GGA-PBE run on W2As3 (C2/m), +1.6% uniaxial strain along [100] finished: volume per atom = 17.9 Å³/atom
PET-MAD-S 1.6 (machine-learned potential) run on NbO2 (I41/amd), -1% uniaxial strain along [110] finished: volume per atom = 11.9 Å³/atom; vs observed: unstrained NbO2 (I41/a): volume 11.72 Å³/atom (diffraction)
GGA-PBE run on tetragonal ordered In0.5Sc0.5N (P-4m2) finished: volume per atom = 15.5 Å³/atom
GFN1-xTB (tight binding) run on cubic NiSi2 (Fm-3m) finished: volume per atom = 15.0 Å³/atom; vs observed: volume 13.17 Å³/atom (diffraction)
r²SCAN run on YH3 (Fm-3m), -1.2% biaxial strain in the (001) plane finished: volume per atom = 8.6 Å³/atom; vs observed: unstrained YH3 (P-3c1): volume 9.57 Å³/atom (diffraction)
GFN1-xTB (tight binding) run on monoclinic ordered Ge0.5Si1.5C3 (Cm), -2% biaxial strain in the (001) plane (remark: doubtful: it relaxed to a cell whose proportions differ from the given one's by over 8%) finished: volume per atom = 10.3 Å³/atom
DFT-LDA run on monoclinic TaVO5 (P2/m), at 10 GPa finished: volume per atom = 11.1 Å³/atom; vs observed: TaVO5 (Pnma) at ambient pressure: volume 16.19 Å³/atom (diffraction)
GGA-PBE run on V2TaNbO8 (Immm), spins ferromagnetic finished: volume per atom = 11.2 Å³/atom
GGA-PBEsol run on cubic ordered W0.5Mo0.5O3 (Fm-3m), +1% biaxial strain in the (001) plane finished: volume per atom = 13.9 Å³/atom
CHGNet 0.3.0 (machine-learned potential) run on orthorhombic Sc2YBAs4 (Pmmm), at 5 GPa finished: volume per atom = 19.4 Å³/atom
PET-OMat-S (machine-learned potential) run on Ba2TiPbO6 (Fm-3m), -1.2% biaxial strain in the (001) plane finished: volume per atom = 14.4 Å³/atom
Stillinger-Weber (force field) run on monoclinic Zn6S2Se3Te (Cm), -1.2% uniaxial strain along [010] finished: volume per atom = 22.7 Å³/atom
PBE+U run on monoclinic K2Na6Mn5O10 (Cm) finished: volume per atom = 15.8 Å³/atom
PET-OMat-S (machine-learned potential) run on monoclinic Pd3Cd3Sb2 (Pm), +3% biaxial strain in the (010) plane finished: volume per atom = 20.8 Å³/atom
GGA-PBE run on alpha-MnTe (P63/mmc), +1% uniaxial strain along [1-100] finished: volume per atom = 23.3 Å³/atom; vs observed: unstrained MnTe (P63/mmc): volume 24.89 Å³/atom (diffraction)
SevenNet-0 (machine-learned potential) run on cubic TiPtSi (F-43m) finished: volume per atom = 17.1 Å³/atom
SevenNet-0 (machine-learned potential) run on cubic KZn2 (Fd-3m) finished: volume per atom = 23.8 Å³/atom
PET-OMat-S (machine-learned potential) run on 8H-ZnS, +2.4% biaxial strain in the (0001) plane finished: volume per atom = 20.9 Å³/atom; vs observed: unstrained ZnS (8-layer polytype, P63mc): volume 19.71 Å³/atom (diffraction)
PET-MAD-S 1.6+D3(BJ) (machine-learned potential) run on monoclinic ordered Hg0.5Zn0.5S (Cm) finished: volume per atom = 22.2 Å³/atom
GGA-PBEsol run on tetragonal Pb2ZrSnO6 (I4/m), at 16 GPa finished: volume per atom = 12.6 Å³/atom
WC run on cubic KCdF3 finished: volume per atom = 17.0 Å³/atom; vs observed: KCdF3 (Pnma): volume 16.13 Å³/atom (diffraction)
rigid-ion Morse (force field) run on Ba2SrTi3O9 (Amm2), +0.8% biaxial strain in the (001) plane (remark: doubtful) finished: volume per atom = 12.7 Å³/atom
r²SCAN run on enargite-type Cu3PSe4 finished: volume per atom = 20.4 Å³/atom; vs observed: volume 20.45 Å³/atom (diffraction)
DFT-LDA run on trigonal Ga2AlN3 (P3m1) finished: volume per atom = 10.9 Å³/atom